Computed values

crystal	space group	method	average volume per atom [A^3/atom]	measured
K2Ce(PO4)2	I41/amd	DFT (r2SCAN)	16.0	volume 15.86 Å³/atom (diffraction)